Formula, Symmetry, Theory, Result, measured
In2Al3P4Sb, Imm2, PET-OMat-S (machine-learned potential), formation energy -0.36 eV/atom, -
Y2ScInN4, C2, SCAN0, theoretical energy band gap 2.83 eV, -
monoclinic zinc tungsten oxide, -, DFT-r2SCAN, ρ 7.859 g/cc; average nearest-neighbor distance 1.878 angstrom; cell length a 4.680 angstrom; lattice constant b 5.731 angstrom; unit-cell edge length c 4.935 angstrom; lattice angle β of the conventional cell 90.58 °, "density 7.8 g/cm³ (experimental density), a = 4.68, b = 5.712, c = 4.933 Å (wolframite, powder x-ray diffraction, on the paper's own axes)"
LaBiCu2O4, P-3m1, DFT (LDA), electron effective mass 0.85 m0, -